Computed values

When the Ru-In compound RuIn3 (P42/mnm) (under uniaxial strain of +2.4% in the [110] direction) is calculated with DFT (PBEsol), the V/N is 22 Å³/atom. We ran MEAM (force field) on Si5C (P-6m2) and found that its V/N is 17 Å³/atom. When Mg2Be2Se3S (Cm) is calculated with PET-MAD-S 1.6+D3(BJ) (machine-learned potential), the V/N is 20 Å³/atom. We ran DFT-LDA on Al3P2As (P3m1) (pressure: 2 GPa) and found that its V/N is 20 Å³/atom. When the Ag-Y-Al compound AgYAl (P63/mmc) is calculated with HSEsol+SOC, the V/N is 21 Å³/atom. When the Hf-Rh-Zn compound Hf4RhZn (P4/mmm) is calculated with SG4, the V/N is 19 Å³/atom. When aluminum monotelluride (Fm-3m) is calculated with AM05, the V/N is 24 Å³/atom. We ran r2SCAN meta-GGA on NaLi3Sr2O4 (sodium lithium strontium oxide) (Cm) and found that its V/N is 13 Å³/atom. When the Mg-Zr compound MgZr3 (Fmmm) is calculated with HSE06 hybrid DFT, the V/N is 22 Å³/atom. When Ga5PAsSb3 (R3m) (under uniaxial strain of +0.5% in the [11-20] direction) is calculated with DFT (PBEsol), the V/N is 26 Å³/atom. When WRh2Cu (Fmmm) is calculated with vdW-DF3-opt1, the V/N is 14 Å³/atom. We ran optB88-vdW on the Ba-Pt-Au compound BaPtAu4 (Cmmm) (pressure: 2 GPa) and found that its V/N is 22 Å³/atom. When RbNa2CuO2 (rubidium sodium copper oxide) (Pnnm) is calculated with r2SCAN meta-GGA, the V/N is 18 Å³/atom. We ran r2SCAN+D3(BJ) on CN6O (Pnma) (pressure: 4 GPa) and found that its V/N is 11 Å³/atom. Measurements on CN6O (Pnma) at ambient pressure find a volume of 13.58 Å³/atom (150 K, diffraction). We ran HISS on BaRh2AsP (I4mm) and found that its V/N is 20 Å³/atom. When KHg2AlS4 (potassium mercury aluminum sulfide) (I222) (pressure: 1.5 GPa) is calculated with HSE06 hybrid DFT, the V/N is 25 Å³/atom. We ran r2SCAN meta-GGA on Ni5Si (C2/m) (remark: doubtful) and found that its V/N is 10 Å³/atom. We ran WC on ordered Sn0.5Ge2.5C (Cmm2) and found that its V/N is 18 Å³/atom. When Lu4S2TeSeH4 (C2/m) is calculated with PET-OMAD-S (machine-learned potential), the V/N is 15 Å³/atom. When Y2SiS (R-3m) is calculated with r2SCAN meta-GGA, the V/N is 23 Å³/atom. We ran r2SCAN+SOC on MoN (P63/mmc) (+2.4% biaxial strain in the (11-20) plane) and found that its V/N is 10 Å³/atom. In experiments on unstrained MoN (P63mc), the volume is 10.01 Å³/atom (diffraction). We ran MS-PBEl on Te (Pm-3m) (at 4.5 GPa) and found that its V/N is 30 Å³/atom. Measurements on Te (P3221) at ambient pressure find a volume of 33.77 Å³/atom (diffraction). When the Hf-Al compound HfAl5 (Cmmm) (under uniaxial strain of +1% in the [001] direction) is calculated with r2SCAN-L, the V/N is 17 Å³/atom. When SnMg4Se2Te3 (R3m) (ε_biax = -1% in the (0001) plane) is calculated with r2SCAN+rVV10, the V/N is 25 Å³/atom.